DFT results

formula  space group  system  method  remark  result  experimental value
tetragonal ZnHfZr  I4mm  -  HSE  -  ΘD (elastic) 318.3 K  -
monoclinic BaAuNaTeSe  P2  uniaxial strain ∥ [010]: -2.4%  MACE-MPA-0 (machine-learned potential)  -  volume 33.8 Å^3/atom  -
orthorhombic AuAgY2Ca2Te6  Amm2  -1% isotropic strain within the (001) plane  HSEsol  -  calculated energy band gap 1.22 eV  -
orthorhombic TiNbHf2N4  Pmm2  -  r²SCAN  -  mass density 10.51 g/cm³; mean nearest-neighbour (NN) spacing 2.184 Å; a 3.138 Å; length of lattice vector b 4.430 Å; unit-cell edge length c 6.294 Å; average distance from the Nb site to its 6 nearest neighbors 2.237 Å  -
rhombohedral TaAg3SSe3  R3m  -  PET-OMat-S (machine-learned potential)  -  volume 30.2 Å^3/atom  -
NbAs2  C2/m  +0.5% biaxial strain in the (001) plane  r2SCANh+SOC  doubtful  calculated energy band gap 0.16 eV  unstrained NbAs2 (C2/m): band gap = 0 eV (a metal, no gap)
Ru2RhAl3  Cmmm  -  HISS+SOC  -  average DOS within approximately ±0.2 eV of the Fermi level 0.248 states/eV per atom  -
orthorhombic Hf2TeSe  Imma  -  rev-vdW-DF2  doubtful: it includes the strain energy of another functional's geometry  formation energy per atom -0.87 eV per atom  -
hexagonal MnB2  P6_3/mmc  fixed WB2 cell  r²SCAN  -  average DOS within approximately ±0.4 eV of the Fermi level 0.329 states/eV per atom; spin polarization near the Fermi level -22.76 %; max. atomic spin moment ms 2.980 Bohr magnetons  unstrained MnB2 (P6/mmm): ordered moment = 2.6 μB (powder, for Mn, neutron diffraction)
cubic GaAgSr2  Fm-3m  -  LDA  -  elastic stiffness constant C44 27.86 GPa; Poisson's ratio (Hill) 0.297; polycrystalline P-wave velocity 3.399 km s⁻¹; aggregate shear-wave velocity VS 1.826 km s⁻¹; ΘD (elastic) 202.7 K  -
tetragonal IrLaNaSr2  P4/mmm  -  HSE  -  volume 40.6 Å^3/atom  -
In4Ga3P7  R3m  -  r²SCAN  -  effective mass of electrons 0.10 m_e  -
tetragonal ZnIr2Zr  P4/mmm  -  BEEF-vdW  -  formation energy per atom -0.67 eV per atom  -
trigonal Pt2HfS4Se2  P-3m1  fixed HfSn2S4Se2 cell  rVV10  without LO-TO splitting  highest Γ-point phonon frequency 296 1/cm  -
tetragonal Al4Ta  I4/m  -  r²SCAN  -  ρλ product along [001] 20.86 10⁻¹⁶ Ω m²  -
YCu4Ga  Cmmm  -  GGA-PBEsol  without LO-TO splitting  highest Γ-point phonon frequency 278 1/cm  -
tetragonal AlGa2YAs4  I-42m  -  PET-OMAD-S (machine-learned potential)  -  elastic stiffness constant C44 15.07 GPa; Poisson's ratio (Hill) 0.385; polycrystalline P-wave velocity 4.203 km s⁻¹; aggregate shear-wave velocity VS 1.816 km s⁻¹; ΘD (elastic) 208.1 K  -
orthorhombic BeRbCl3  Cmc2_1  uniaxial strain ∥ [001]: +2.4%  r2SCAN+D3(BJ)  -  lowest zone-centre optic mode frequency (negative when imaginary) 54.39 1/cm; average electronic part of the relative permittivity 2.523; n_avg (long-wavelength limit, mean over directions) 1.588  -
monoclinic B4N3P  Cm  -0.5% isotropic strain within the (001) plane  GW (G0W0@r2SCAN)  -  calculated energy band gap 1.97 eV  -
orthorhombic Rh5CoMoGe  Pmmm  -  GGA-PBEsol  -  ΘD (elastic) 466.6 K  -
Y2NbVO8  I-4m2  -  LDA  -  formation energy per atom -3.45 eV per atom  -
rhombohedral LiPdBa2  R3m  fixed Ba2NiLi cell  HSE  -  calculated energy band gap 0.00 eV  -
davemaoite (CaSiO3)  Pm-3m  -  LDA  -  volume 8.9 Å^3/atom  CaSiO3 (P-1): volume = 13.23 Å³/atom (diffraction)
TiCuAl2  I-4m2  -  GGA-PBEsol  -  intrinsic resistivity at 300 K 33.8 μΩ-cm  -
tetragonal Sn2ZnCdSb4  I-4  under 4.5 GPa  HSE  -  calculated energy band gap 0.71 eV  -
C4O6  P21/c  -  rVV10  -  calculated energy band gap 3.32 eV  -
rhombohedral Cu2CdMgO4  R3m  -  SevenNet-l3i5 (machine-learned potential)  -  arithmetic mean of the Voigt and Reuss shear moduli 15.62 GPa; isotropic Young's modulus in the Voigt–Reuss–Hill (VRH) scheme 44.77 GPa; elastic stiffness constant C11 150.1 GPa; elastic stiffness constant C12 102.2 GPa; elastic stiffness constant C13 86.39 GPa; elastic stiffness constant C33 149.8 GPa  -
cubic CoBe5  F-43m  -  OFR2  -  average DOS within approximately ±0.2 eV of the Fermi level 0.464 states/eV per atom  -
SrHfO3  Cmcm  -2% biaxial strain in the (001) plane  GGA-PBEsol  -  static dielectric constant ε0 40.0  unstrained SrHfO3 (Pnma): static permittivity = 31 (ceramic, at 1 MHz)
SrPd2SiSb  I4mm  -  HSE12  -  volume 20.8 Å^3/atom  -
monoclinic Nb4S5Se3  Cm  -  rVV10  -  calculated energy band gap 0.00 eV  -
Ti4NbMo3C4  R3m  -  PET-MAD-S 1.6 (machine-learned potential)  doubtful: the cell is unstable against strain in DFT  arithmetic mean of the Voigt and Reuss shear moduli 81.95 GPa; isotropic Young's modulus in the Voigt–Reuss–Hill (VRH) scheme 215.9 GPa; elastic stiffness constant C11 319.9 GPa; elastic stiffness constant C12 143.7 GPa; elastic stiffness constant C13 122.7 GPa; elastic stiffness constant C33 352.1 GPa  -